## ScGeNO2 (Imma)
HSE06 results
electron effective mass: 0.88 electron masses

## Ga₅N₃P₂ (R3m), (0001) plane strained biaxially by -1.5%
r2SCAN results
strain normal to the (0001) plane: 0.677 %

## Mg2YSbO6 (R3)
HSE06 results
calculated smallest direct gap: 5.568 eV

## SrCa₂As₂ (P-3m1)
SevenNet-0 (machine-learned potential) results
lowest optical phonon at the zone centre (negative if imaginary): 72.40 cm⁻¹

## HgIn₄P₄Te (R3m)
PET-OMat-S (machine-learned potential) results
volume: 28.2 Å³ per atom

## WPt4Ag3 (I4/mmm)
PET-OMat-S (machine-learned potential) results
volume: 16.3 Å³ per atom

## Ta7Cu6 (R-3m)
PET-OMat-S (machine-learned potential) results
bulk modulus: 181 GPa

## CdGa₂PbAs₄ (I-42m)
PBEsol results
shear modulus (Hill average): 27.85 GPa
Young's modulus (Hill average): 72.18 GPa
elastic constant C11: 82.93 GPa
elastic constant C12: 47.18 GPa
elastic constant C13: 46.15 GPa
elastic constant C33: 84.86 GPa

## Pd₅CuAg₄ (P4/mmm), cell parameters taken from Pd₅CuIn₄
PBEsol results
remark: doubtful
density of states within about 0.2 eV of the Fermi level: 0.684 states/eV per atom

## Ag₂CdGeTe₃S (P1), P1-type order, 50% pairs of dissimilar atoms
r2SCAN results
formation energy: -0.25 eV per atom

## NbCo₄Mo₅ (P4/mmm)
PET-OMat-S (machine-learned potential) results
remark: doubtful: it relaxed to a cell whose proportions differ from the given one's by over 8%
elastic constant C11: 214.7 GPa
elastic constant C12: 278.3 GPa
elastic constant C13: 148.9 GPa
elastic constant C33: 335.6 GPa
elastic constant C44: 59.16 GPa

## Ta2AuAl (I4/mmm)
r2SCAN results
formation energy: -0.26 eV per atom

## B2 RhGa (Pm-3m)
r2SCAN results
calculated band gap: 0.00 eV

## Ag₂ZrSe₃ (Cmc2₁)
MACE-MPA-0 (machine-learned potential) results
bulk modulus: 19 GPa

## BiAgSe2 (P-421m)
HSE06 results
calculated band gap: 0.95 eV
lab value: BiAgSe2 (P-3m1): band gap = 0.6 eV (at an unstated temperature)

## ZrPtAl (P-62m)
LDA results
remark: doubtful: the average over energy may be far from the value at the Fermi level itself, and can even change the other way
density of states within about 0.2 eV of the Fermi level: 0.680 states/eV per atom

## tungsten diselenide (P-6m2), at a pressure of 8 GPa
HSE06+D3 results
calculated band gap: 1.50 eV
lab value: WSe2 (P-6m2): optical gap = 1.66 eV (film, 1 layer, 300 K, micro-photoluminescence)

## PbHgSe₂ (P4/mmm)
BEEF-vdW results
density of states within about 0.2 eV of the Fermi level: 0.346 states/eV per atom

## HfTiCoIn (P4mm)
PBEsol results
orbital moment of the most magnetic element: 0.024 μB

## SrCu₂Si₂ (I4/mmm), at a pressure of 16 GPa
PBEsol results
volume: 14.9 Å³ per atom

## Ti₄Mo₃ (Cm), +2% biaxial strain in (010), no Poisson relaxation
HSE12 results
calculated band gap: 0.00 eV

## Eu₂O₂Se (P-3m1)
mBEEF results
density of states within about 0.2 eV of the Fermi level: 0.958 states/eV per atom
spin polarisation near the Fermi level: 97.88 %
largest spin moment on one atom: 6.227 μB

## Ba₄AsTe₂Br (I4/mmm)
WC results
formation energy: -1.70 eV per atom

## cubic perovskite BTO, at a pressure of 4 GPa
r2SCAN results
lattice constant a: 3.969 Å
density: 6.191 g/cm³
mean distance to the nearest neighbour: 2.149 Å
shortest distance from O to its first shell of neighbours: 1.985 Å
longest distance from O to its first shell of neighbours: 1.985 Å
change in volume: -2.093 %
lab value: BaTiO3 (cubic perovskite, Pm-3m) at ambient pressure: a = 4.005 Å (above 120 C); BaTiO3 (cubic, Pm-3m) at ambient pressure: density = 6.02 g/cm³